DFT results

* monoclinic Mo3SSe4Te in Cm: optB88-vdW (remark: doubtful: it includes the strain energy of another functional's geometry) ΔE<sub>f</sub> -0.6 eV per atom
* ZrCoZn in P-62m: OFR2 (remark: doubtful: it includes the strain energy of another functional's geometry) ΔE<sub>f</sub> -0.3 eV per atom
* Ca<sub>3</sub>Zn<sub>2</sub>Si<sub>4</sub> in C2/m: r2SCAN+rVV10 ΔE<sub>f</sub> -0.5 eV per atom
* BaCuBi in I4<sub>1</sub>md: r2SCAN+SOC (remark: doubtful: it includes the strain energy of another functional's geometry) ΔE<sub>f</sub> -0.6 eV per atom
* RuPd<sub>2</sub>NiGe<sub>2</sub> in P4<sub>2</sub>/nmc: r²SCAN ΔE<sub>f</sub> -0.3 eV per atom
* PdAu<sub>3</sub> in P6<sub>3</sub>/mmc: MS0 (remark: doubtful: it includes the strain energy of another functional's geometry) ΔE<sub>f</sub> -0.1 eV per atom [experiment: PdAu3 (alloy, Fm-3m): formation enthalpy -32 kJ/mol (298 K, direct reaction calorimetry)]
* YAgS<sub>2</sub> in P3m1: PBEsol ΔE<sub>f</sub> -1.4 eV per atom
* RhPd<sub>5</sub> in Cmmm: PET-OMAD-S (machine-learned potential) ΔE<sub>f</sub> 0.1 eV per atom
* Ba<sub>3</sub>SrRh<sub>2</sub>H<sub>10</sub> in Pmm2: AM05 (remark: doubtful: it includes the strain energy of another functional's geometry) ΔE<sub>f</sub> -0.6 eV per atom
* CaMgAu<sub>2</sub> in R-3m: mBEEF (remark: doubtful: it includes the strain energy of another functional's geometry) ΔE<sub>f</sub> -0.8 eV per atom
* BeGaSiN<sub>3</sub> in Cc: SCAN (remark: doubtful: it includes the strain energy of another functional's geometry) ΔE<sub>f</sub> -1.1 eV per atom
* Co5Si in P4/mmm: mBEEF (remark: doubtful: it includes the strain energy of another functional's geometry) ΔE<sub>f</sub> -0.2 eV per atom
* HfTi<sub>5</sub>In<sub>6</sub> in Immm: SevenNet-l3i5 (machine-learned potential) ΔE<sub>f</sub> -0.2 eV per atom
* Sc<sub>4</sub>PAsSb<sub>2</sub> in Imma: PET-OMat-S (machine-learned potential) ΔE<sub>f</sub> -1.1 eV per atom
* CaPtZn<sub>3</sub> in Cmcm: r2SCAN+SOC (remark: doubtful: it includes the strain energy of another functional's geometry) ΔE<sub>f</sub> -0.5 eV per atom
* SrGeN<sub>2</sub> in P2<sub>1</sub>/c: optB88-vdW (remark: doubtful: it includes the strain energy of another functional's geometry) ΔE<sub>f</sub> -0.7 eV per atom
* VMo4Ir5 in P4/mmm: r²SCAN ΔE<sub>f</sub> -0.4 eV per atom
* Ba2SnBi2 in Cmc21: PET-MAD-S 1.6 (machine-learned potential) ΔE<sub>f</sub> -0.9 eV per atom
* KAgReBr5Cl in P1: MACE-MPA-0 (machine-learned potential) ΔE<sub>f</sub> -0.8 eV per atom
* Pt3Ir2Co in Cmmm: PBEsol ΔE<sub>f</sub> 0.1 eV per atom
* RbMnVBr6 in P312: PBEsol ΔE<sub>f</sub> -1.1 eV per atom
* Mg<sub>4</sub>La<sub>3</sub> in I4/mmm: r²SCAN ΔE<sub>f</sub> -0.1 eV per atom
* SrMg<sub>5</sub>SeS<sub>5</sub> in P1: PBEsol ΔE<sub>f</sub> -1.5 eV per atom
* TiMo<sub>3</sub> in Cmmm: PBEsol ΔE<sub>f</sub> -0.1 eV per atom
* Na<sub>2</sub>PdCl<sub>6</sub> in R-3, 2D sheet, 1 layer: LDA (remark: doubtful: it includes the strain energy of another functional's geometry) ΔE<sub>f</sub> -1.2 eV per atom
* ZrPtGe in P6<sub>3</sub>mc: LDA (remark: doubtful: it includes the strain energy of another functional's geometry) ΔE<sub>f</sub> -1.0 eV per atom
* Ru4Ni3 in C2/m: LDA (remark: doubtful: it includes the strain energy of another functional's geometry) ΔE<sub>f</sub> 0.1 eV per atom
* Sc<sub>3</sub>Co<sub>2</sub>RhPt<sub>6</sub> in C2/m: HSE06 (remark: doubtful) ΔE<sub>f</sub> -1.1 eV per atom
* AuRhGeS<sub>4</sub> in Imma: PBEsol ΔE<sub>f</sub> -0.4 eV per atom
* BaCaCo<sub>5</sub>Ge<sub>4</sub> in Cm: PBEsol ΔE<sub>f</sub> -0.3 eV per atom
* NbW<sub>2</sub>S<sub>3</sub>TeSe<sub>2</sub> in Cm: rVV10 ΔE<sub>f</sub> -0.7 eV per atom
* In<sub>3</sub>Al<sub>2</sub>Sb<sub>5</sub> in R3m: optB86b-vdW (remark: doubtful: it includes the strain energy of another functional's geometry) ΔE<sub>f</sub> -0.1 eV per atom